Simulation summary

Formula & Symmetry & Case & Theory & Calculated Eg [eV] & measured \\
\hline
Ga2AlAsSb2 & Imm2, No. 44 & - & WC & 0.00 & - \\
(11-20) Ca2NF surface & R-3m, No. 166 & 7.1 Å film & GGA-PBEsol & 1.02 & - \\
LaIrSi3 & I4mm, No. 107 & - & BLYP & 0.00 & band gap 0 eV (a metal, no gap) \\
(11-20) CdZnTe2 surface & P3m1, No. 156 & 4.4 Å film & GLLB-SC & 4.08 & - \\
AlIn2GaP4 & Pm, No. 6 & - & PBE0@PBE & 2.65 & Al0.25Ga0.25In0.5P (alloy, F-43m): band gap 2.25 eV (disordered alloy, at direct-indirect crossover composition) \\
ScTaO4 & Cmmm & - & revPBE & 2.71 & - \\
CoPdNi & P3m1, No. 156 & - & GGA-PBEsol & 0.00 & - \\
V3B4 & Immm, No. 71 & - & r2SCAN meta-GGA & 0.00 & - \\
(0001) Te-I surface & - & 17.9 Å film & HSE06 hybrid DFT & 0.00 & bulk Te (trigonal, P3121): band gap 0.32 eV (quoted from earlier literature) \\
(100) rutile-type SiO2 surface & - & 6.4 Å film & HSE06@PBE & 6.47 & bulk SiO2 (P42/mnm): optical gap 8.75 eV (single crystal, 290 K, optical absorption threshold) \\
(010) GeCSi6 surface & Cm, No. 8 & 3.7 Å film & GGA-PBE & 0.69 & - \\
(11-20) Si2CGe surface & R3m, No. 160 & 6.9 Å film & GGA-PBEsol & 0.00 & - \\
AlGa3N4 & P1, No. 1 & - & PBEsol+D3 & 2.45 & Al0.25Ga0.75N (alloy, amorphous): optical gap 4.1 eV (film, from transmission cutoff near 300 nm, UV-visible transmission) \\
Lu2PtNiSb2 & R3m, No. 160 & - & GGA-PBEsol & 0.28 & - \\
AlN & F-43m, No. 216 & - & DFT-LDA & 3.22 & band gap 5.34 eV (zincblende) \\
(010) Y2Al2GeSi surface & Amm2, No. 38 & 6.0 Å film & GGA-PBEsol & 0.00 & - \\
MoReSe4 & C2/m & - & PBE+D3(BJ) & 0.00 & - \\
alpha-PbO2-type GeO2 & - & - & B3LYP & 4.06 & GeO2 (amorphous): optical gap 5.6 eV (absorption edge, fused glass) \\
(101) BaIr2P2 surface & I4/mmm, No. 139 & 11.3 Å film & GGA-PBEsol & 0.00 & - \\
(010) ScInN2 surface & C2/m, No. 12 & 4.8 Å film & DFT-LDA & 0.00 & - \\
Bi3SbS3Te3 & Pm, No. 6 & two-dimensional crystal, 2 layers & PBE+D3 & 0.51 & - \\
Ba4SiGe3O12 & P1, No. 1 & - & r2SCAN0 & 6.58 & - \\
Ti2VC2N & I4mm, No. 107 & - & GGA-PBEsol & 0.00 & - \\
HgInAlO4 & Cm & - & PW91 & 0.16 & - \\